DFT results

crystal & space group & system & theory & result & observed \\
\hline
B$_{2}$PAs & #115 & -3.6% axial strain along [100] at fixed cross-section & DFT-r2SCAN & average nearest-neighbor distance 1.968 angstrom; minimum first-shell coordination distance d$_{min}$ of B 1.941 angstrom; first-shell B bond distance (max.) 2.043 angstrom & - \\
PbRu2O6 & P-31m & - & DFT-r2SCAN & ΔE$_{f}$ -1.10 eV atom⁻¹ & - \\
HfOsIrAl & #216 & in the TiOsIrAl lattice & DFT-HSE06 & calculated VBM–CBM gap 1.22 eV & - \\
Sc2InN3 & I4/mmm & +1.5% biaxial strain in the (001) plane & SCAN & strain energy per atom 5.505 meV/atom; mean in-plane stress (negative in compression) 5.557 GPa & - \\
Co$_{2}$PtNiAl$_{2}$ & #99 & - & vdW-DF2 & mean atomic volume 13.2 A^3/atom & - \\
chalcopyrite LiGaSe$_{2}$ & - & - & WC & calculated VBM–CBM gap 2.05 eV & band gap = 3.3 eV (powder, diffuse reflectance) \\
Si$_{7}$C & #25 & +2.4% axial strain along [010] at fixed cross-section & SCAN & strain energy per atom 7.235 meV/atom; σ (uniaxial, tension positive) 5.526 GPa & - \\
tetragonal perovskite PbTiO$_{3}$ & - & (110) biaxial strain, ε = +3% & PBEsol on HSE06 bands with spin–orbit coupling & isotropically averaged hole mobility (T = 300 K) 49.02 cm² V⁻¹ s⁻¹; in-plane averaged hole mobility μ$_{h}$ (strained plane, T = 300 K) 42.38 cm² V⁻¹ s⁻¹; out-of-plane hole mobility at 300 K (normal to the strain plane) 62.32 cm² V⁻¹ s⁻¹ & - \\
ZrNb$_{3}$O$_{6}$ & #148 & - & DFT-PBEsol & mean atomic volume 13.8 A^3/atom & - \\
Ca2Pd2Mg & Immm & - & DFT-r2SCAN & mean atomic volume 22.6 A^3/atom & - \\
ZrAuCd$_{2}$ & #123 & in the ZrAuIn$_{2}$ lattice & DFT-HSE06 & calculated VBM–CBM gap 0.00 eV & - \\
1T-HfSe$_{2}$ & - & - & r2SCAN+rVV10 & mean atomic volume 25.2 A^3/atom & - \\